Simulation summary

Formula & Space group & Case & Method & Result & expt. \\
\hline
BiAgSeS & P3m1 & - & DFT (r2SCAN) & computed lowest direct bandgap 0.891 eV & - \\
NbRuP & F$\bar{4}$3m & - & hybrid DFT (HSE06) & computed lowest direct bandgap 2.501 eV & - \\
ordered Al$_{0.25}$In$_{0.75}$As$_{0.25}$Sb$_{0.75}$ & Pmm2 & - & HISS+SOC & computed lowest direct bandgap 0.693 eV; hole conductivity effective mass (directional harmonic mean) 0.102 m0 & - \\
Ba$_{2}$CdTeO$_{6}$ & R$\bar{3}$ & biaxial ε$_{∥}$ = +2.4%, (0001) plane & DD-RSH-CAM & computed lowest direct bandgap 4.056 eV & unstrained Ba2CdTeO6 (I4/m): band gap = 3.3 eV (powder, diffuse reflectance) \\